DFT results

Hg2SiGeO6 [No. 148] / r²SCAN / V/N: 10.2 Å³ per atom
Zr3Rh2AuAl3 [No. 189], neutral aluminum vacancy, 27-atom cell, from the pure elements / PBEsol / formation energy: 2.31 eV
MgBeZnTe3 [P3m1], neutral Te vacancy (next to 3 Be and 1 Zn), 24-atom cell / PBE0-1/3 / computed widest band gap in the vicinity of the Fermi level: 3.010 eV / computed HOMO-LUMO gap: 3.010 eV
MnAl5 [P21/m] / PBEsol / DOS within ~0.4 eV of E_F: 0.562 states/eV per atom
Ag2In [Pnma] / HSE06 / DOS within ~0.4 eV of E_F: 0.248 states/eV per atom
PdNi4In [No. 216] / PBEsol / E_f: -0.09 eV per atom
SrRhGa [P4/nmm], (100) surface, 8.7 Å film / r²SCAN / WF: 3.03 eV
MnPtGe [P-6m2], (11-20) surface, 4.2 Å film / r²SCAN / net magnetic moment μ: 1.42 μ_B/atom
TiCu2Ga(110) surface [No. 225], 4.2 Å film / PBEsol / γ_surf: 1.76 J/m²
Bi2Sb2S3Se3, tin substitutional on antimony (6-fold site) in a sheet, 1 in 12 / PBEsol / total magnetic moment per cell: 1 μB / largest local magnetic moment (spin contribution): 0.180 μB
Hf2NiP [P21/m], (010) surface, 5.3 Å film / PBEsol+DMFT / max. long-lived d moment (PM state): 0.089 μB / largest instantaneous d-shell magnetic moment: 1.064 μB / quasiparticle mass renormalization: 1.070
Y4Au2MgGa [No. 12] / PBEsol / DOS within ~0.4 eV of E_F: 0.930 states/eV per atom
Bi2SiO5 (bismuth metasilicate) [No. 36], germanium substitutional on bismuth, 1 in 8 / r²SCAN / total magnetic moment per cell: 1 μB / largest local magnetic moment (spin contribution): 0.182 μB
TiCoPt2Al2 [No. 6] / PBEsol / V/N: 13.8 Å³ per atom
In2O3 (indium(III) oxide) [No. 12] / MACE-MPA-0 (machine-learned potential) / V/N: 13.7 Å³ per atom; vs experiment: In2O3 (R-3c): volume = 12.61 Å³/atom (diffraction)
Hf2PtAu [P21/m], (010) surface, 8.7 Å film / HSE06 / DOS within ~0.2 eV of E_F: 0.641 states/eV per atom
ZrAuCu [No. 187] / PBEsol / θ_D from the mean sound velocity: 282.4 K
D022 NbAl3 [I4/mmm], Cu substituting for Al (site 2 of 2), 1 in 27 / MACE-MPA-0 (machine-learned potential) / substitution energy E_sub: 0.51 eV
CoCuAl3(11-20) surface [No. 160], 4.1 Å film / r²SCAN / DOS within ~0.2 eV of E_F: 0.368 states/eV per atom / spin polarization ratio near the Fermi energy: -20.35 % / largest local magnetic moment (spin contribution): 1.883 μB
Zr4PdAg [No. 123], neutral palladium on the zirconium site (13-fold site), 24-atom cell, from the pure elements / HSE06 (remark: doubtful: it includes the strain energy of another functional's geometry) / formation energy: 0.60 eV
Mg2ZrO4(010) surface [No. 12], 8.3 Å film / HSE06 / mean NN distance: 1.941 Å / distance between the top and bottom atomic planes of the slab: 6.953 Å / shortest interatomic contact: 1.878 Å
WNi6Cu5 [No. 65] / PBEsol / V/N: 11.2 Å³ per atom
Co2PdNi3 [No. 12] / EAM (force field) / frequency of the lowest Γ-point optical mode (negative values denote imaginary frequencies): 114.4 cm^-1
TiMoAl4 [No. 119], neutral aluminum vacancy (next to 8 Al and 4 Ti), 48-atom cell / HISS / DOS within ~0.4 eV of E_F: 0.404 states/eV per atom
Sr2PbO4-type cadmium orthostannate, chlorine substitutional on oxygen (5-fold site), 1 in 16 / r²SCAN / a-axis length: 5.630 Å / b-axis lattice constant: 10.33 Å / unit-cell parameter c: 3.228 Å / mean distance between the dopant and its 5 nearest neighbours: 2.598 Å / relative change in mean atomic volume: 5.664 %
Hf5VRu4 [P4/mmm], (110) surface, 4.5 Å film / HSE06 (remark: not the ground state; doubtful: it includes the strain energy of another functional's geometry) / γ_surf: 2.25 J/m²
La2Fe2GeSi [No. 99], neutral germanium vacancy, 24-atom cell, from the pure elements / r²SCAN / formation energy: 3.94 eV
RuCuAl3(110) surface [No. 107], 8.8 Å film / r²SCAN / WF: 4.48 eV
MnPO4 (manganic phosphate) [No. 62], titanium substitutional on manganese, 25% Ti / PBE0 (remark: not the ground state) / computed HOMO-LUMO gap: 1.395 eV / total magnetic moment per cell: 13 μB / largest local magnetic moment (spin contribution): 4.231 μB
MgLaCuAsP [No. 8] / vdW-DF2 (remark: doubtful) / electron effective mass: 0.54 m0
Ag4CuIn [P3m1] / PBEsol / DOS within ~0.2 eV of E_F: 0.240 states/eV per atom / shear modulus (VRH average): 21.76 GPa / modulus of elasticity (Hill average): 61.11 GPa / single-crystal elastic constant C11: 122.3 GPa / single-crystal elastic constant C12: 102.2 GPa / single-crystal elastic constant C13: 85.76 GPa
HfN (hafnium mononitride) [No. 194], neutral hafnium vacancy, 36-atom cell / PBEsol / DOS within ~0.4 eV of E_F: 0.246 states/eV per atom